Computed values

According to r²SCAN, Ba4AlSi3 (Amm2) has a spin polarization of the current (negative for minority spin) of 0.0 %, a lowest plasma frequency ωp along any direction of 0.80 eV, a largest principal value of the plasma frequency tensor of 1.88 eV, a resistivity scaling figure of merit ρ0 × λ of 56.8 10⁻¹⁶ Ω m², a ρ0λ along the optimal transport axis of 40.6 10⁻¹⁶ Ω m² and a resistivity × electron MFP, worst axis of 164.2 10⁻¹⁶ Ω m².
According to r²SCAN, Ni16P6Ru4Ti3 (No. 160) has a heat of formation of -0.56 eV atom⁻¹.
At the r²SCAN level, PbYb2 (No. 194) shows a ρ of 10.53 g/cm3, a formation energy ΔEcp relative to the most competing phases of -47 meV per atom, a cohesive energy of 2.93 eV atom⁻¹ and a total DOS at the Fermi energy of 0.58 per eV per atom.
At the r²SCAN level, SbZr3 (No. 223) shows a ρ of 7.43 g/cm3, a formation energy ΔEcp relative to the most competing phases of 99 meV per atom, a cohesive energy of 5.38 eV atom⁻¹ and a total DOS at the Fermi energy of 1.31 per eV per atom.
At the DFT-LDA level, NbSTa (No. 129) shows a V/N of 16.1 Å³/atom.
According to HSE, Al2W (No. 225) has a V/N of 19.0 Å³/atom.
In experiments on Bi2ILuO4 (P4/mmm), the volume is 17.89 Å³/atom (diffraction). At the r²SCAN level, Bi2ILuO4 (No. 123) shows a V/N of 18.2 Å³/atom.
According to DD-r2SCANH with spin-orbit coupling, CdLa2O2Se2 (No. 137) has a smallest vertical gap relative to the band gap Eg, both from DD-r2SCANH of 0.00 eV.
At the PBEsol, from the optical spectrum level, BaCaPd (No. 107) (wavelength: 532, thickness: 10) shows a plasma frequency of the conduction electrons of 1.48 eV.
According to HSE, As4BeMg (No. 22) has a magnetic moment per atom of 0.00 μB per atom.
At the r2SCAN+rVV10 level, I4La3Na (No. 164) shows a ρ of 6.06 g/cm3 and a cohesive energy of 3.75 eV atom⁻¹.
According to r²SCAN, BBeTh (No. 187) has a V/N of 15.6 Å³/atom.
At the r2SCAN+rVV10 level, Br2Ge2H4O (No. 160) (remark: or more) shows an effective hole mass mh* along the direction of largest mass of 50 m_e.
At the r²SCAN level, IrAl4Si (I4/mcm) shows a heat of formation of -0.37 eV atom⁻¹.
According to r²SCAN, Ca2CuZn (No. 38) has a magnetic moment per atom of 0.00 μB per atom.
At the r²SCAN level, Ru2Si3Y3 (No. 63) shows a root mean square Fermi velocity of 3.10 10⁵ m/s and a ratio of the second-smallest to the smallest plasma frequency of 1.1.
According to r²SCAN, Cd2S4Si (No. 82) has an electron effective mass of 0.28 m_e.
According to r²SCAN, AlCaCu4 (No. 65) has an α_sol (flat surface) of 23 %, a localized surface plasmon resonance quality factor −ε1/ε2 at 300 nm of 0.17, a reflectance R at λ = 300 nm of 39 %, a daylight transmittance at a film thickness of 10 nm of 46 % and a 300 nm reflectivity contrast between light polarizations of 7 points.
According to r²SCAN, rubidium aluminate (RbAlO2) (No. 122) has a ρ of 3.88 g/cm3, a formation energy ΔEcp relative to the most competing phases of -160 meV per atom and a cohesive energy of 5.29 eV atom⁻¹.
According to r2SCAN+rVV10, Br3Cl3In2Zr (No. 1) has a magnetic moment per atom of 0.00 μB per atom.
At the r2SCAN+rVV10 level, Rb2GeI2Br2 (I4/mmm) shows a V/N of 38.3 Å³/atom.
Experimentally, BiPO4 (P21/m) has a volume of 13.44 Å³/atom (diffraction). At the GGA-PBEsol level, bismuth phosphate (BiPO4) (No. 5) shows a V/N of 13.2 Å³/atom.
At the G0W0 with spin-orbit coupling level, Li4OsH6 (R-3c) shows a calculated band-gap energy of 4.39 eV.
According to r²SCAN, TaTe4W (No. 31) has a hyperbolic bandwidth of 0.00 eV, a CIELAB chroma C*ab of 3, a L* value of 67, a color coordinate a* of 2, a b* component in CIE L*a*b* color space of -2 and a lowest plasma energy ħω_p over all polarisations of 1.25 eV.
At the r²SCAN level, LaO6TaTi (No. 149) shows a ρ of 6.32 g/cm3, a formation energy ΔEcp relative to the most competing phases of 21 meV per atom and a cohesive energy of 7.19 eV atom⁻¹.
At the r2SCAN+rVV10 level, CaSiH (R-3m) shows a V/N of 17.2 Å³/atom.
At the r2SCAN+rVV10 level, LiInF4 (Pbcn) shows a magnetic moment per atom of 0.00 μB per atom.
At the HSE level, AsKMg (No. 216) shows a calculated lowest direct bandgap of 1.35 eV.
At the rev-vdW-DF2 level, Bi3BrTe (No. 160) shows a calculated band-gap energy of 0.00 eV.
According to r2SCAN+rVV10, KCuZrS3 (Cmcm) has a ρ of 3.80 g/cm3 and a cohesive energy of 4.88 eV atom⁻¹.
At the r²SCAN level, Cu3N (Pm-3m) shows a static relative permittivity of 12.9.
According to r²SCAN, Ge2N3Na (No. 36) has a high-frequency dielectric constant ε∞ of 4.67, a frequency of the lowest-lying optic mode at the zone centre of 156 1/cm and a top of the phonon spectrum at Γ with the LO–TO correction applied of 995 1/cm.